Simulation summary

Task: estimate the HSE06@PBE result for Zn<sub>3</sub>S<sub>2</sub>Se [No. 146].
Answer: calculated energy band gap 2.87 eV

Task: estimate the HSE06 result for LiLaHfTiO6 [F-43m].
Answer: calculated energy band gap 3.86 eV

Q: What does r²SCAN+rVV10 give for tetragonal AgGaS<sub>2</sub>?
A: The calculated energy band gap is 1.33 eV.
Measurements on it find a band gap of 2.76 eV (298 K).

Q: What does HSE06@PBE give for SnSiO<sub>4</sub> [No. 4] (under biaxial strain of +1% in the (010) plane, other dimensions fixed)?
A: The calculated energy band gap is 4.20 eV.

Task: estimate the PBEsol result for Li<sub>2</sub>VBiO<sub>6</sub> [No. 146] (+2% isotropic strain within the (0001) plane).
Answer: calculated energy band gap 1.17 eV

Task: estimate the GLLB-SC result for GeSi<sub>9</sub> [No. 82] (fixed SnSi<sub>9</sub> cell).
Answer: calculated energy band gap 1.15 eV

Task: estimate the SCAN result for BaAgAs [No. 194].
Answer: calculated energy band gap 0.20 eV

Task: estimate the rev-vdW-DF2 result for Mn<sub>2</sub>P<sub>2</sub>S<sub>3</sub>Se<sub>3</sub> [No. 8] (-1.5% isotropic strain within the (001) plane).
Answer: calculated energy band gap 0.66 eV

Q: What does HSE06@PBE give for CaZn<sub>2</sub>P<sub>2</sub> [No. 164]?
A: The calculated energy band gap is 1.57 eV.

Task: estimate the HSE06@PBE result for antifluorite Li<sub>2</sub>Se.
Answer: calculated energy band gap 3.79 eV

Q: What does GLLB-SC give for SbI3 [P63] (-2.4% uniaxial strain along [11-20])?
A: The calculated energy band gap is 2.59 eV.
Experimentally, unstrained SbI3 (R-3) has a band gap of 2.3 eV.

Task: estimate the rSCAN result for TiO<sub>2</sub> [No. 137].
Answer: calculated energy band gap 3.05 eV
Experiment gives TiO2 (phase not stated) a band gap of 3.1 eV (298 K).

Task: estimate the PBE result for WCo4Ni3 [P-4m2].
Answer: calculated energy band gap 0.00 eV

Task: estimate the r2SCAN result for Ag<sub>2</sub>S [No. 19].
Answer: calculated energy band gap 0.00 eV
In the lab, Ag2S (α) shows a band gap of 0.9 eV (bulk, approximate).

Q: What does PBEsol give for TiTaO<sub>4</sub> [No. 113] (-1.5% isotropic strain within the (001) plane)?
A: The calculated energy band gap is 0.00 eV.

Q: What does TASK give for AlGa<sub>2</sub>N<sub>3</sub> [No. 9] (uniaxial strain ∥ [100]: -1.5%, transverse dimensions constant)?
A: The calculated energy band gap is 3.83 eV.
When AlGa2N3 (alloy, P63mc) is measured, the band gap is 4.09 eV (film, photoluminescence peak).